DFT results

Within r2SCAN+rVV10, Cs2NaPbCl6 [Fm-3m] is found to have a ρ$_{calc}$ of 3.82 g cm⁻³, a crystal binding energy relative to isolated atoms of 3.22 eV/atom and a density of states at the Fermi level of 0.174 per eV per atom.
Within r2SCAN, B1 C2 Sc2 [I4/mmm] is found to have a G of 78 GPa and an E of 198 GPa.
oxyvanite (trivanadium pentoxide) was studied in r2SCAN+U, where its ρ$_{calc}$ equals 4.83 g cm⁻³. In experiments on V3O5 (P2/c), the density is 4.73 g/cm³.
Within r2SCAN, Ca5 Ge2 Si8 Y2 [Amm2] is found to have an average volume per atom of 21.5 Å³ per atom.
Within r2SCAN+rVV10, F3 Li1 Pd1 [R$\bar{3}$] is found to have a maximum atomic magnetic moment μ$_{max}$ of 1.41 μ_B, a saturation magnetization of 0.00 T and an energy of the lowest non-ferromagnetic order relative to the ferromagnetic state of -2 meV per magnetic atom.
Mo5 Na2 O16 [Fmm2] was studied in r2SCAN, where its total magnetic moment per atom equals 0.00 μB/atom.
Within r2SCAN, FeRu3 [P63/mmc] is found to have a ΔE$_f$ of 0.10 eV/atom.
Within r2SCAN+rVV10, BaAg4TeSe2 [P4/mmm] is found to have a ΔE$_f$ of -0.64 eV/atom.
Within r2SCAN+rVV10, tantalum dioxyfluoride [Pc] is found to have a total magnetic moment per atom of 0.00 μB/atom.
Within r2SCAN, In1 Rh2 Sc2 [P4/mbm] is found to have a total magnetic moment per atom of 0.00 μB/atom.
Ce1 Ru2 Si2 [I4/mmm] was studied in r2SCAN, where its total magnetic moment per atom equals 0.19 μB/atom.
CaCu5-type EuCu$_5$ was studied in r2SCAN, where its total magnetic moment per atom equals 1.21 μB/atom. Experiment gives EuCu5 (P6/mmm) a saturation moment per atom of 1.167 μB (single crystal, 2 K, saturation magnetisation).
Mn1 Sn1 Sr1 [P4/nmm] was studied in r2SCAN, where its average volume per atom equals 28.1 Å³ per atom. Experiment gives Mn1 Sn1 Sr1 (P4/nmm) a volume of 27.89 Å³/atom (diffraction).
Within r2SCAN, bismuth nickelate [R3] is found to have a total magnetic moment per atom of 0.00 μB/atom.
Within PBE, Ga1 H1 Sn1 Sr1 [P3m1] is found to have an average volume per atom of 22.6 Å³ per atom. In the lab, Ga1 H1 Sn1 Sr1 (P3m1) shows a volume of 22.59 Å³/atom (diffraction).
B2 Be2 Ta1 Ti1 [P6$_3$/mmc] was studied in r2SCAN, where its total magnetic moment per atom equals 0.00 μB/atom.
β-LiRhO$_2$ was studied in r2SCAN, where its ρ$_{calc}$ equals 6.18 g cm⁻³, its energy above the convex hull of competing phases equals 8 meV/atom and its crystal binding energy relative to isolated atoms equals 4.59 eV/atom.
Within r2SCAN, ScMn2FeIr4 [Cmmm] is found to have an average volume per atom of 14.5 Å³ per atom.
delafossite AgYbO$_2$ was studied in r2SCAN, where its average volume per atom equals 15.8 Å³ per atom. When it is measured, the volume is 14.95 Å³/atom (diffraction).
Within r2SCAN, Eu1 Pd1 Pt1 [Cmcm] is found to have an average volume per atom of 19.5 Å³ per atom.
Within r2SCAN+U+rVV10, vanadium tetrafluoride [Cmme] is found to have a total magnetic moment per atom of 0.00 μB/atom.
Cd1 Cs2 S2 [Ibam] was studied in r2SCAN, where its ΔE$_f$ equals -1.20 eV/atom.
Within r2SCAN, Bi2 Ni3 O12 Sr2 [P312] is found to have an average volume per atom of 14.2 Å³ per atom.
Within r2SCAN, Ga1 Ni1 O6 Pr2 [P$\bar{1}$] is found to have a ΔE$_f$ of -2.66 eV/atom.
Within r2SCAN, K2 O6 Re1 U1 [Fm$\bar{3}$m] is found to have a maximum atomic magnetic moment μ$_{max}$ of 1.09 μ_B, a saturation magnetization of 0.25 T, a magnitude of the spin polarisation of the Fermi-level density of states of 100 % and an energy of the lowest non-ferromagnetic order relative to the ferromagnetic state of 24.5 meV per magnetic atom.
Within r2SCAN, Fe1 Ge1 Mn1 V1 [F$\bar{4}$3m] is found to have a ΔE$_f$ of -0.12 eV/atom.
Within r2SCANh, Au1 Lu3 S7 Si1 [P6$_3$] is found to have a total magnetic moment per atom of 0.00 μB/atom.
Within PBE, magnesium fluoride [P$\bar{4}$m2] is found to have a ΔE$_f$ of -3.37 eV/atom. In experiments on MgF2 (sellaite, P42/mnm), the formation enthalpy is -1124.2 kJ/mol (298.15 K).
Cl6 Cr1 Mn1 Tl2 [I4/mmm] was studied in r2SCAN+rVV10, where its ΔE$_f$ equals -1.43 eV/atom.
ZnSc2Se4 [Fd-3m] was studied in r2SCAN+rVV10, where its first-stage gravimetric selenium release capacity equals 16.8 %.
N3 Ni1 Ti5 [P4/mmm] was studied in r2SCAN, where its ΔE$_f$ equals -1.39 eV/atom.
Within r2SCAN, Cr2 Pu2 S5 [P2$_1$/m] is found to have an average voltage vs. Li down to 0.05 V of 0.82 V, a capacity for lithium uptake on discharge to 0.05 V of 356 mAh/g and a volume change on Li uptake down to 0.05 V of 57 %.